Calculated properties

DFT (PBE) run on ScTlGe in F-43m finished: volume per atom = 26.2 Å^3/atom
DFT (PBEsol) run on cubic rubidium hexafluorosilicate (Rb₂SiF₆) in #225, -1% [111] uniaxial strain finished: volume per atom = 16.4 Å^3/atom
SevenNet-l3i5 (machine-learned potential) run on Ta2O5 in I4/mmm finished: volume per atom = 19.3 Å^3/atom; vs expt.: Ta2O5 (Pmmm): volume 12.73 Å³/atom (diffraction)
SevenNet-0 (machine-learned potential) run on tetragonal Fe₃Co₃Mg₂C₂ in #99, -0.5% [110] uniaxial strain finished: volume per atom = 10.9 Å^3/atom